Within r²SCAN+rVV10, LiBaBr3 (Ama2) (remark: without LO-TO splitting) is found to have a highest Γ-point phonon frequency of 308 1/cm.
Li2CN2 (R-3m) was studied in r2SCAN (remark: without LO-TO splitting), where its highest Γ-point phonon frequency equals 2111 1/cm. Experiment gives Li2CN2 (I4/mmm) a highest zone-centre phonon of 2035 cm⁻¹ (powder, diffuse-reflectance FTIR).
CsLuF4 (Cmcm) was studied in r2SCAN (remark: without LO-TO splitting), where its highest Γ-point phonon frequency equals 526 1/cm.
Within r2SCAN, LiPaF6 (Fm-3m) (remark: without LO-TO splitting) is found to have a highest Γ-point phonon frequency of 627 1/cm.
Within r²SCAN+rVV10, K8Li6Be6GeF30 (P3) (remark: without LO-TO splitting) is found to have a highest Γ-point phonon frequency of 895 1/cm.
FrLaO2 (P3121) was studied in HSE06 (remark: without LO-TO splitting), where its highest Γ-point phonon frequency equals 623 1/cm.
Ba2TiO4 (Cmcm) was studied in r2SCAN (remark: without LO-TO splitting), where its highest Γ-point phonon frequency equals 594 1/cm.
Within r2SCAN, Na5LuMo4O16 (I41/a) (remark: without LO-TO splitting) is found to have a highest Γ-point phonon frequency of 935 1/cm.
Within r2SCAN, BSb (F-43m) (remark: without LO-TO splitting) is found to have a highest Γ-point phonon frequency of 599 1/cm.
Within r2SCAN, SrCO3 (Ama2) (remark: without LO-TO splitting) is found to have a highest Γ-point phonon frequency of 1547 1/cm. Experimentally, SrCO3 (Pnma) has a highest zone-centre phonon of 1546 cm⁻¹ (298 K, Raman spectroscopy).
Within r2SCAN, Cs2BiReO6 (R3m) (remark: without LO-TO splitting) is found to have a highest Γ-point phonon frequency of 880 1/cm.
LaSb5O12 (R-3m) was studied in r2SCAN (remark: without LO-TO splitting), where its highest Γ-point phonon frequency equals 806 1/cm. Experimentally, LaSb5O12 (R-3m) has a highest zone-centre phonon of 794 cm⁻¹ (powder, FTIR absorption).